Cu-Zn-Ga compound CuZn2Ga (space group No. 123) / HSE06 (remark: without LO-TO splitting) / highest Γ-point phonon frequency: 219 1/cm
MgCd3STe3 (space group No. 38) / PET-OMat-S (machine-learned potential) / isotropic shear modulus μ (Hill approximation): 13.32 GPa / E_VRH: 35.82 GPa / Hill-averaged Poisson ratio: 0.345 / vL (polycrystal): 3.401 km/s / polycrystalline shear wave velocity: 1.655 km/s / Debye temperature from elastic constants: 172.3 K
ZnGeIn4O8 (space group No. 160) / PBEsol / heat of formation: -1.44 eV atom⁻¹
ordered Ge0.125Si0.875 (space group No. 8), -2.4% biaxial strain parallel to (001) / LC-ωPBE / lowest zone-center optical phonon frequency (negative if imaginary): 101.3 1/cm
Nb-Ru-Cu compound NbRuCu2 (space group No. 123) / PET-MAD-S 1.6 (machine-learned potential) / bulk modulus B0: 180 GPa
Ca3BN3 (space group No. 123) / PBEsol / volume per atom: 14.3 Å³ per atom [experiment: volume = 14.78 Å³/atom (diffraction)]
In3Ga4P4As3 (space group No. 160) / HSE06 / calculated band gap: 0.91 eV
Mg-Y-Lu compound Mg2Y3Lu (space group No. 123) / rMS-RPBEl / heat of formation: -0.05 eV atom⁻¹